r2SCANh run on MnNbCl6 in P-31c finished: r²SCANh bandgap Eg = 1.24 eV, Eg,dir − Eg (r2SCANh) = 0.02 eV
r2SCANh run on GdScS₃ in Pnma finished: r²SCANh bandgap Eg = 2.79 eV, Eg,dir − Eg (r2SCANh) = 0.05 eV; vs experimental value: band gap = 2.1 eV (optical band gap)
r2SCANh run on tausonite (strontium titanate) finished: r²SCANh bandgap Eg = 3.09 eV; vs experimental value: band gap = 3.2 eV (cubic perovskite)
r2SCANh run on ZnMnF₆ in R3̄ finished: r²SCANh bandgap Eg = 4.24 eV, Eg,dir − Eg (r2SCANh) = 0.00 eV